First-principles data

Calculations on CrVO4-type InPO4 [Cmcm, #63] (spin polarization neglected) with hybrid DFT (HSE06) yield a theoretical min. direct gap of 4.76 eV and a calculated density of 4.73 g cm⁻³. Experimentally, InPO4 (Cmcm) has a density of 4.9 g/cm³. With hybrid DFT (HSE06), we obtain for orthorhombic Al2GeTe [Pmc21, #26] a theoretical min. direct gap of 1.73 eV. With hybrid DFT (HSE06), we obtain for monoclinic Rb3CuO2 [P21/c, #14] a theoretical min. direct gap of 3.06 eV and a theoretical band gap with SOC of 3.05 eV. With hybrid DFT (HSE06), we obtain for monoclinic CuNbO3 [C2/m, #12] a theoretical min. direct gap of 2.28 eV and a theoretical band gap with SOC of 2.24 eV. When CuNbO3 (C2/m) is measured, the smallest direct gap is 2.09 eV (powder, diffuse reflectance) and the band gap is 2.0 eV (approximate value). Calculations on Mg2OS [Pmmn] with hybrid DFT (HSE06) yield a theoretical min. direct gap of 4.37 eV. With hybrid DFT (HSE06), we obtain for monoclinic MnCr2S4 [C2/m, #12] a theoretical min. direct gap of 1.90 eV. With hybrid DFT (HSE06), we obtain for monoclinic TeSO4 [Cc, #9] a theoretical min. direct gap of 4.55 eV. With hybrid DFT (HSE06), we obtain for rhombohedral Nd3BiO6 [R-3, #148] (remark: 4f levels left out) a theoretical min. direct gap of 3.86 eV.